Calculated properties

CrCS [Pmn21] (-1.5% uniaxial strain along [001]) was studied in PET-MAD-S 1.6 (machine-learned potential), where its volume equals 11.0 Å³ per atom.
Within DFT-LDA, BP [P6<sub>3</sub>mc] (at p = 10 GPa) is found to have a volume of 10.8 Å³ per atom. Experimentally, BP (F-43m) at ambient pressure has a volume of 11.77 Å³/atom (diffraction).
WTi<sub>2</sub>VO<sub>8</sub> [Cmm2] was studied in DFT (r2SCAN), where its net magnetic moment equals 0.25 μB per atom.
Within DFT (PBEsol), HfNiSi [F-43m] (+0.75% uniaxial strain along [001]) (remark: without LO-TO splitting) is found to have a highest zone-center phonon frequency of 311 cm⁻¹.
rock-salt RbCl [Fm-3m] was studied in revPBE, where its static dielectric constant equals 6.8. Experiment gives RbCl (Fm-3m) a static permittivity of 5 (at 2 MHz).
YCo<sub>3</sub>AlSi [P6<sub>3</sub>/mmc] was studied in MACE-MPA-0 (machine-learned potential), where its shear modulus (Hill average) equals 74.79 GPa, its Young's modulus (Hill average) equals 191.0 GPa, its elastic constant C11 equals 231.4 GPa, its elastic constant C12 equals 86.09 GPa, its elastic constant C13 equals 102.1 GPa and its elastic constant C33 equals 241.7 GPa.
Within PET-OMat-S+D3(BJ) (machine-learned potential), ScAlO<sub>3</sub> [Cm] (-1.5% (100) biaxial strain) is found to have an energy relative to the unstrained cell of 3.425 meV/atom and a mean in-plane stress, positive in tension of -3.239 GPa.
Within PET-OMat-S (machine-learned potential), Li<sub>4</sub>Sr [P6<sub>3</sub>/mmc] (-1.2% strain applied along the [0001] axis) is found to have a volume of 27.1 Å³ per atom.
Within SCAN, ordered W<sub>0.5</sub>Mo<sub>0.5</sub>N [P6<sub>3</sub>/mmc] (ε = +3% along [1-100], all other strain components zero) is found to have a density of states within about 0.2 eV of the Fermi level of 0.342 states/eV per atom.
Zn<sub>3</sub>SeTe<sub>2</sub> [P3m1] was studied in AM05, where its mean electron effective mass equals 0.09 electron masses.
Within DFT (PBE), VAs [Pnma] (on the lattice of FeAs) is found to have a density of states within about 0.2 eV of the Fermi level of 0.496 states/eV per atom.
ordered W<sub>0.5</sub>Mo<sub>0.5</sub>Se<sub>1.5</sub>Te<sub>0.5</sub> [P3m1] (-1.5% strain applied along the [1-100] axis) was studied in PBE+D3(BJ), where its energy relative to the unstrained cell equals 2.651 meV/atom and its uniaxial stress, positive in tension equals -2.683 GPa.
BC2N [Pmm2] (+1.5% uniaxial strain along [010]) was studied in DFT (PBE) (remark: without LO-TO splitting), where its highest zone-center phonon frequency equals 1216 cm⁻¹.
Within PBE+D3(BJ), ordered BiSbS<sub>0.5</sub>Te<sub>2.5</sub> [C2/m] is found to have a volume of 31.3 Å³ per atom.
ordered Mg<sub>0.4</sub>Cd<sub>0.2</sub>Zn<sub>0.4</sub>Te [Imm2] was studied in DFT (PBEsol), where its volume equals 31.3 Å³ per atom.
ordered Sn<sub>0.2</sub>Si<sub>0.8</sub>C [R3m] (+1% (0001) biaxial strain) was studied in SevenNet-l3i5 (machine-learned potential), where its energy relative to the unstrained cell equals 3.455 meV/atom and its mean in-plane stress, positive in tension equals 4.728 GPa.
Within DFT (PBEsol), ordered Ga<sub>0.25</sub>Sc<sub>0.5</sub>In<sub>0.25</sub>N [I4/mmm] is found to have a calculated smallest direct gap of 0.724 eV.
CaB6 [Pm-3m] (on the lattice of LaB6) was studied in DFT (PBEsol), where its shear modulus (Hill average) equals 83.71 GPa, its Young's modulus (Hill average) equals 212.1 GPa, its elastic constant C11 equals 438.3 GPa, its elastic constant C12 equals 8.22 GPa, its elastic constant C44 equals 39.00 GPa and its Poisson's ratio (Hill average) equals 0.267. As measured, unstrained CaB6 (CaB6 type, Pm-3m) has a Young's modulus of 451 GPa.
Within rev-vdW-DF2, ordered ZnS<sub>0.8</sub>Se<sub>0.2</sub> [R3m] (at p = 6 GPa) is found to have a calculated band gap of 1.78 eV.
Within PET-OMAD-S (machine-learned potential), InNbC<sub>2</sub> [P6<sub>3</sub>mc] is found to have a bulk modulus of 143 GPa.
Within WC, Mg2GeSiO6 [Cc] (+2.4% biaxial strain in the (010) plane) is found to have a calculated smallest direct gap of 3.339 eV.
Ti<sub>2</sub>SiC [P-6m2] was studied in DFT (r2SCAN) (remark: doubtful: it includes the strain energy of another functional's geometry), where its formation energy equals -0.56 eV per atom.
SnCSi [Cm] was studied in PET-OMat-S (machine-learned potential), where its lowest optical phonon at the zone centre (negative if imaginary) equals 87.22 cm⁻¹.
Within DFT (PBEsol), Sc<sub>5</sub>GaN<sub>6</sub> [C2/m] is found to have a calculated smallest direct gap of 0.757 eV.
Within rev-vdW-DF2, ZrVW [Imma] (-1.5% biaxial strain in (001), no Poisson relaxation) is found to have a density of states within about 0.2 eV of the Fermi level of 1.078 states/eV per atom, an energy relative to the unstrained cell of 10.06 meV/atom and a mean in-plane stress, positive in tension of -6.603 GPa.
Within DFT (PBEsol), La<sub>2</sub>C<sub>3</sub> [I-43d] (-1.5% strain applied along the [111] axis) is found to have a calculated band gap of 0.00 eV. Measurements on unstrained La2C3 (I-43d) find a band gap of 0 eV (a metal, no gap).
Within DFT (PBEsol), ordered In<sub>0.25</sub>Ga<sub>0.75</sub>S [P3m1] (remark: doubtful: it includes the strain energy of another functional's geometry) is found to have a formation energy of -0.61 eV per atom.
B2 RuAl (+2.4% (001) biaxial strain) was studied in DFT-LDA, where its volume equals 13.2 Å³ per atom. In experiments on unstrained RuAl (Pm-3m), the volume is 13.39 Å³/atom (diffraction).
B<sub>6</sub>N<sub>5</sub>P [Cm] (-2.4% (001) biaxial strain) was studied in GFN1-xTB (tight binding), where its calculated band gap equals 3.14 eV.
Within DFT (PBE), alpha-Zn3P2 [P42/nmc] is found to have a volume of 18.8 Å³ per atom. As measured, it has a volume of 18.59 Å³/atom (diffraction).
Within PBE+rVV10L, ordered Cs<sub>0.5</sub>K<sub>0.25</sub>Li<sub>0.25</sub>Cl [P4mm] is found to have a calculated smallest direct gap of 3.956 eV.
Al<sub>3</sub>PAs<sub>2</sub> [I-4m2] (-0.75% strain applied along the [100] axis) was studied in PET-OMat-S (machine-learned potential), where its energy relative to the unstrained cell equals 0.430 meV/atom and its uniaxial stress, positive in tension equals -0.825 GPa.